DFT results

compound  symmetry  method  estimated Ce³⁺ Stokes shift [eV]  estimated bandwidth of each component of the Ce³⁺ emission doublet at room temperature [meV]
CaSiF6  R-3  an estimate of Ce³⁺'s light (PBEsol ΔSCF and a learned potential's force constants)  0.10  131